Calculated properties

Task: estimate the CHGNet 0.3.0 (machine-learned potential) result for Cr2Ru (space group Fd-3m, #227).
Answer: volume 12.3 Å³ per atom

Q: What does PET-OMAD-S (machine-learned potential) give for Sn5SSe3Te (space group I4mm, #107)?
A: The volume is 26.9 Å³ per atom.

Q: What does PBEsol give for Zr4Pt2NiPd (space group Pm) (+0.8% biaxial strain in the (001) plane)?
A: The volume is 18.1 Å³ per atom.

Q: What does HSE06 give for CaSb2RuO6 (space group R3, #146) (uniaxial strain ε = -1.5% along [0001])?
A: The volume is 15.4 Å³ per atom.

Task: estimate the PET-OMat-S (machine-learned potential) result for NdCu2GeP (space group I4mm, #107).
Answer: volume 16.8 Å³ per atom

Q: What does rVV10 give for C16H2Br2F10N4 (space group P-1, #2) (pressurized to 6 GPa)?
A: The volume is 10.0 Å³ per atom.
In the lab, C16H2Br2F10N4 (P-1) at ambient pressure shows a volume of 12.45 Å³/atom (100 K, diffraction).

Task: estimate the PBEsol result for Sc2CoAs (space group Amm2, #38).
Answer: volume 16.8 Å³ per atom

Task: estimate the PBEsol result for VIr3 (space group Pm-3m) (at 2 GPa).
Answer: volume 13.6 Å³ per atom
As measured, VIr3 (Pm-3m) at ambient pressure has a volume of 13.85 Å³/atom (diffraction).

Q: What does EAM (force field) give for Fe3CoPt2Ni2 (space group Pmmm, #47) (uniaxial strain ε = +0.75% along [100])?
A: The volume is 11.7 Å³ per atom.

Q: What does HSE06 give for HfZrCo4 (space group P-3m1, #164) (remark: doubtful: the cell isn't fully relaxed)?
A: The volume is 14.5 Å³ per atom.

Q: What does PBEsol give for Cs2InH5 (space group P4/mmm, #123) (uniaxial strain ε = -1% along [110])?
A: The volume is 20.8 Å³ per atom.

Task: estimate the rev-vdW-DF2 result for Ta2HfS4Te2 (space group P3m1, #156).
Answer: volume 22.1 Å³ per atom

Q: What does SevenNet-l3i5 (machine-learned potential) give for Ge5STe4 (space group R-3m, #166)?
A: The volume is 25.6 Å³ per atom.

Task: estimate the PBEsol result for Li2SrAsP (space group I4mm).
Answer: volume 19.2 Å³ per atom

Q: What does BEEF-vdW give for Ba3HfZr2Sb6 (space group C2/m, #12)?
A: The volume is 32.9 Å³ per atom.

Task: estimate the PBEsol result for CoNi4Al5 (space group P3m1, #156) ((0001)-plane biaxial strain: -3.6%).
Answer: volume 11.9 Å³ per atom